{"compound": "Ba3Al2Sb4", "space_group": "Pnnm", "system": "temperature: 900, bands: hse06, carriers: holes, doping: 19", "method": "phonons at Γ and the response to a field (r²SCAN)", "static permittivity, as AMSET was given it": 15.8, "polar phonon's effective energy [meV]": 18}
{"compound": "thulium sesquioxide", "space_group": "Ia-3", "system": "wavelength: 213, thickness: 1200, diameter: 40, bias: 3, gap: HSE06, bands: semilocal", "method": "HSE06, without spin-orbit coupling", "remark": "4f levels left out", "calculated band gap in the photodiode [eV]": 5.63}
{"compound": "In3AsSe3", "space_group": "Cm", "method": "r²SCAN+rVV10", "formation energy [eV per atom]": -0.57}
{"compound": "PbSn3Se4", "space_group": "P21/m", "method": "AMSET without the carriers' screening of phonons (r²SCAN's bands fitted to HSE06's, with spin-orbit coupling)", "share of polar phonons in the pure crystal's scattering of electrons at 900 K [%]": 86, "ratio of the best axis's peak power factor with electrons at 900 K by AMSET to the worst axis's at that doping": 3.0, "peak power factor with electrons at 900 K by AMSET along the best axis [μW/(cm K²)]": 38.9, "conductivity with 10¹⁹ electrons per cm³ at 900 K by AMSET [S/cm]": 23, "mobility with 10¹⁹ electrons per cm³ at 900 K by AMSET [cm²/(V s)]": 14}
{"compound": "KBaCu2Sb2", "space_group": "P-3m1", "system": "(10-12) surface", "method": "r²SCAN+rVV10", "surface energy [J/m²]": 0.66}
{"compound": "V6NiBe", "space_group": "Pm-3", "method": "DFT (r2SCAN)", "bulk modulus [GPa]": 197}
{"compound": "ordered In0.5Al0.5Te(111)", "space_group": "I-42d", "method": "r²SCAN+rVV10", "remark": "perhaps lowered by a distortion", "surface energy [J/m²]": 0.38}
{"compound": "KFeOS", "space_group": "Cmcm", "system": "temperature: 300", "method": "Boltzmann equation in the hybrid HSE06", "mean width of the phonons, as a share of their frequency, at 300 K by the Boltzmann equation in HSE06 [%]": 4.10, "share of the lattice thermal conductivity that is tunnelling between modes at 300 K by the Boltzmann equation in HSE06 [%]": 9.00}
{"compound": "Gd2Y2O4TeCl2", "space_group": "I4/mmm", "method": "DFT (r2SCAN)", "density [g/cm³]": 6.26, "energy above competing phases [meV/atom]": 12, "cohesive energy [eV/atom]": 6.27}
{"compound": "NaGeNbO5", "space_group": "P2_1/c", "method": "r²SCAN+rVV10", "volume [Å³ per atom]": 12.7, "experiment": "volume 12.87 Å³/atom (diffraction)"}
{"compound": "SiBCP", "space_group": "R3m", "method": "DFT (r2SCAN)", "magnetic moment [μB per atom]": 0.00}
{"compound": "RbCo5S8", "space_group": "C2/m", "method": "DFT (r2SCAN)", "magnetic moment [μB per atom]": 0.00}
{"compound": "LuCuO3", "space_group": "Pnma", "method": "r²SCAN+U with independent particles and r²SCAN+U's gap, at long wavelengths", "long-wave birefringence by independent particles": 0.191, "long-wave refractive index by independent particles": 3.33}
{"compound": "HfSn2O4", "space_group": "P42/mbc", "method": "DFT (r2SCAN)", "magnetic moment [μB per atom]": 0.00}
{"compound": "TlMnBr3", "space_group": "Pnma", "method": "HSEsol", "magnetic moment [μB per atom]": 0.00}
{"compound": "actinium oxide iodide", "space_group": "P4/nmm", "method": "hybrid DFT (HSE06)", "calculated least direct gap [eV]": 4.81, "calculated band gap with spin-orbit coupling [eV]": 4.42}